- CoTi₄S₈ [C2/m]: r2SCAN meta-GGA density 3.67 g/cm³, energy above competing phases -5 meV/atom, cohesive energy 5.05 eV/atom, states at Fermi level 0.30 per eV per atom
- LaPd₃S₄ [Pm3̄n]: r2SCAN meta-GGA bulk modulus 108 GPa
- Nb₇B₂C₆ [P3̄m1]: r2SCAN meta-GGA net moment 0.00 μB/atom
- LiRhF₆ [R3̄]: r2SCAN meta-GGA shear modulus 18 GPa, Young's modulus 43 GPa
- CsBiTe₂ [R3̄m]: GGA-PBE density 5.88 g/cm³, cohesive energy 2.65 eV/atom
- Mg₅Ni₃Mn₄O₇ [P4/mmm]: r2SCAN meta-GGA (remark: the magnetic order is undecided) largest atomic moment 3.93 μB, magnetisation 1.17 T, size of the spin polarisation at Fermi level 3 %, lead of parallel spins over the best other order 0.0 meV per magnetic atom
- KMn₂InTe₄ [I4̄2m]: r2SCAN+rVV10 net moment 0.00 μB/atom
- iron(III) antimonate [Cm]: PBE+U largest atomic moment 3.91 μB, magnetisation 0.28 T, lead of parallel spins over the best other order -96 meV per magnetic atom
- Rb₅Tl₂In₂I₉ [P3̄m1]: r2SCAN meta-GGA energy of formation -1.23 eV/atom
- FrLaS₂ [R3̄m]: r2SCAN+rVV10 density 5.34 g/cm³, energy above competing phases -118 meV/atom
- Li₂CdSiO₄ [Pmn2₁]: r2SCAN meta-GGA volume 10.9 Å³/atom; vs experiment: Li2CdSiO4 (Pnma): volume 11.11 Å³/atom (diffraction)
- KCoF₄ [Cmc2₁]: r2SCAN meta-GGA net moment 0.00 μB/atom
- PbYCl5 [C2]: r2SCAN+rVV10 energy of formation -2.15 eV/atom
- TiSi₃O₈ [P3₂21]: HSE06 hybrid DFT volume 14.8 Å³/atom
- Ca5MgPb3 [P3m1]: r2SCAN meta-GGA volume 34.7 Å³/atom
- huntite-type terbium iron borate: r2SCAN+U energy to give off O2 4.59 eV per molecule, mass that the first step gives off as O2 2.8 %
- Sr2FeO4 [I4/mmm]: r2SCAN+U (remark: the magnetic order is undecided) largest atomic moment 3.48 μB, magnetisation 0.50 T, size of the spin polarisation at Fermi level 100 %, lead of parallel spins over the best other order 4 meV per magnetic atom; vs experiment: ordered moment 3.5 μB (for Fe, the largest in a cycloid that falls to 1.9 μB, at 1.8 K, by neutron diffraction, on a powder)
- Na₂Sr(AsO₄)F [I4/mcm]: r2SCAN meta-GGA net moment 0.00 μB/atom
- sodium lanthanum sulfide [R3m]: G₀W₀@r2SCAN, before the exciton calculated band gap by G0W0, before the exciton 3.87 eV
- Ni₃Al₂ [R3̄m]: r2SCAN meta-GGA shear modulus 62.4 GPa, Young's modulus 168 GPa
- K₂Ni₂CoF₉ [P4/nmm]: r2SCAN+U density 3.81 g/cm³, energy above competing phases 27 meV/atom
- HgBO₂ [P1̄]: r2SCAN+rVV10 volume 14.1 Å³/atom
- Nb6PtAu [Pm-3]: r2SCAN meta-GGA energy of formation -0.30 eV/atom
- HgAu2O2 [P41212]: r2SCAN+rVV10 density 12.96 g/cm³, cohesive energy 2.98 eV/atom, states at Fermi level 0.06 per eV per atom
- ErGa₂ [P6/mmm]: GGA-PBE bulk modulus 75 GPa
- BeO [P63mc]: an optimally tuned hybrid calculated band gap 11.45 eV; vs experiment: BeO (wurtzite, P63mc): band gap 10.6 eV
- AgSrSF [P4/nmm]: r2SCAN meta-GGA shear modulus 32 GPa, Young's modulus 82 GPa
- Ba₂PbBiO₆ [Fm3̄m]: r2SCAN meta-GGA volume 16.2 Å³/atom
- rhodium oxyhydroxide [Pmn2₁]: r2SCAN+D4 volume 8.2 Å³/atom
- AgMnF5 [C2/c]: r2SCAN+U density 4.30 g/cm³, energy above competing phases 3 meV/atom, states at Fermi level 0.17 per eV per atom
- ZnAlCrO4 [Imma]: r2SCAN+U density 5.01 g/cm³, energy above competing phases 2 meV/atom
- magnesium indium selenide [C2/m]: r2SCAN+rVV10 net moment 0.00 μB/atom